Compound & Space group & System & Method & Remark & Calculated E_gap [eV] & expt. \\
\hline
RbPb2PBr2 & P-6m2 & +1% biaxial strain in the (0001) plane & DFT-PBEsol & doubtful: the gap is so narrow that the bands may be crossed or inverted & 0.13 & - \\
WC & Fm-3m & ε_biax = -1% in the (110) plane & DFT-PBEsol & - & 0.00 & unstrained WC (cubic, Fm-3m): band gap 0 eV (a metal, no gap) \\
Mn2TeSe & P3m1 & (11-20)-layered antiferromagnetic order & HSE03 & - & 2.37 & Mn2TeSe (alloy, P63mc): band gap 2.7 eV (film, UV-visible optical transmission) \\
RbGaH4 & I-4m2 & [001], [110] shear strain component = +1.5% & HSE06@PBE & - & 4.93 & - \\
PtInAl & F-43m & ε_biax = +1.2% in the (001) plane & DFT-PBEsol & - & 0.00 & - \\
InAlN2 & P3m1 & - & DFT-PBEsol & - & 0.95 & Al0.5In0.5N (alloy, wurtzite, P63mc): optical gap 2.56 eV (film, sputtered on sapphire, degenerate n-type 10^20-10^21 cm-3, Burstein-Moss shifted) \\
WMoO6 & Amm2 & - & DFT-PBEsol & - & 1.33 & - \\
TeSe2 & P4_32_12 & ε_biax = +2% in the (110) plane & AM05 & - & 0.57 & - \\
MgZnW2O8 & P2 & - & PBE0 & - & 5.29 & - \\
InGaP2 & P3m1 & +3% uniaxial strain along [11-20] & HSE06@PBE & - & 1.20 & unstrained InGaP2 (phase not stated): band gap 1.8 eV \\
wurtzite ZnO & - & - & PBE0@PBE & - & 3.29 & band gap 3.37 eV (powder, 10 K, photoluminescence) \\
NbWS4 & - & sheet, ε_biax = +2.4% in plane & DFT-PBEsol & - & 0.00 & - \\